DFT results

Crystal	Symmetry	Case	Functional	Remark	Result	experiment
Sr3CaS2O2	P4/mmm	-	MACE-MPA-0 (machine-learned potential)	-	atomic volume 22.3 Å3/atom	-
tetragonal ScCoFeGe2	I-4m2, #119	-2.25% biaxial strain in the (001) plane	r²SCAN+rVV10	-	calculated energy band gap 0.00 eV	-
orthorhombic ScIr2AgB2	Cmmm, #65	-	DFT-PBEsol	-	atomic volume 13.4 Å3/atom	-
tetragonal Pd5ZnSe	P4/mmm, #123	-	r²SCAN+D3(BJ)-ATM	-	ΔEf -0.35 eV/atom	-
tetragonal LiCa2NS	P4/mmm, #123	-	CAM-B3LYP	-	strong-absorption onset (α = 10 μm⁻¹) 6.360 eV; reflectance at 589 nm 10.73 %; refractive index n (λ = 589 nm) 1.974; extinction coefficient at 589 nm 0.000; refractive index n (λ = 193 nm) 2.654; extinction coefficient at 193 nm 0.185	-
rhombohedral Sr3Bi2O8	R-3m, #166	-	r²SCAN+D3(BJ)-ATM	-	calculated energy band gap 1.76 eV	-
monoclinic YLuTa2O8	C2, #5	-	r²SCAN+D3(BJ)	-	atomic volume 11.9 Å3/atom	-
tetragonal CdHgS2	I-42d, #122	-	DFT-r2SCAN	-	atomic volume 25.8 Å3/atom	-
tetragonal CaAlSi	P4/nmm, #129	-	DFT-PBEsol	-	minimum optical phonon frequency ω_min at the Γ point (imaginary modes negative) 142.9 cm^-1; 300 K lattice-scattering resistivity in the basal plane 19.26 uOhm cm; phonon-limited resistivity along the c axis at 300 K 39.63 uOhm cm; λe-ph 0.412; electronic mean free path ℓ at 300 K 6.284 nm	-
Ti2NbNi	Cmmm	-	HSEsol	-	atomic volume 14.9 Å3/atom	-
tetragonal Fe4Ir	I4/m, #87	+3% uniaxial strain along [110]	DFT-r2SCAN	-	unit cell dimension c 2.876 Å; ρ 10.98 g/cc; nearest-neighbor distance averaged over all atoms 2.511 Å; smallest first-neighbour distance of iron 2.500 Å; largest Fe–ligand distance in the first coordination shell 3.069 Å; average strain perpendicular to the loading direction -0.999 %	-
Sb2Ti4O11	C2/m	-	DFT-HSE06	-	calculated energy band gap 3.15 eV	-
rhombohedral MgHg3SeTe3	R3m, #160	-0.8% biaxial strain in the (0001) plane	DFT-r2SCAN	without LO-TO splitting	highest Γ-point phonon frequency 259 cm^-1	-
cubic antiperovskite Sr3SiO	Pm-3m, #221	-	HISS+SOC	-	atomic volume 25.3 Å3/atom	Sr3SiO (Pnma): volume = 25.54 Å³/atom (diffraction)
tetragonal MnPd2Pt	P4/mmm, #123	-	revTPSS	-	atomic volume 14.4 Å3/atom	-
cubic NiPd3Zn4As4	P-43m, #215	-	DFT-PBEsol	doubtful	ΔE_mix vs. F-43m NiZnAs and F-43m PdZnAs -4.755 meV atom⁻¹	-